Calculated properties

1. SrMgSi in Pnma, (100) surface, 7.7 Å film: DFT-r2SCAN E_vac − E_VBM 3.5 eV
2. CdZn₃Se₂Te₂ in P3m1, Al incorporated on the Cd sublattice, 1 in 4: mBEEF calculated largest energy gap near the Fermi level 0.875 eV, calculated HOMO-LUMO gap 0.000 eV
3. MgLaRu₂Ge₂ in P4mm: DFT-r2SCAN cell length a 4.303 angstrom, c 6.465 angstrom
4. In₂GaAlS₆ in C2/c, (110)-oriented surface, 8.3 Å film: DFT-HSE06 E_vac − E_VBM 6.9 eV
5. HfPdNiAl in P3̄m1, (112̄0)-oriented surface, 10.4 Å film: DFT-HSE06 (remark: doubtful: it includes the strain energy of another functional's geometry) surface energy 2.0 J/m^2
6. YC in C2/m: r²SCAN+rVV10 density of states within about 0.4 eV of the Fermi energy 0.515 states/eV per atom
7. LaPt, film with its surfaces parallel to the (110) planes, about 13 Å thick, with Sc for the outermost La: PBEsol+U density of states within about 0.2 eV of the Fermi energy 0.574 states/eV per atom
8. Mg₃TaPd₄ in P4/mmm: DFT-r2SCAN density of states within about 0.4 eV of the Fermi energy 0.404 states/eV per atom
9. V2PtSi2 in P4/mbm, (100) surface, 12.4 Å film: DFT-HSE06 (remark: doubtful) work function φ 4.1 eV
10. monoclinic Sr₂SiO₄: DFT-HSE06 cell length a 5.699 angstrom, lattice constant b 7.099 angstrom, c 11.02 angstrom, density ρ 4.501 g/cm³, avg. NN distance r_NN 1.870 angstrom, lattice parameter β (conventional cell) 117.7 degrees; vs experiment: a = 5.661, b = 7.081 Å (298 K, synchrotron powder X-ray diffraction, on the paper's own axes); Sr2SiO4 (phase not stated): density 4.506 g/cm³
11. InAl₃BAs₅ in R3m: DFT-HSE06 (remark: doubtful: it includes the strain energy of another functional's geometry) enthalpy of formation -0.3 eV atom⁻¹
12. InAl₄As₃Sb₂ in Cm, (010)-oriented surface, 6.3 Å film: rVV10 calculated minimum direct energy gap 0.546 eV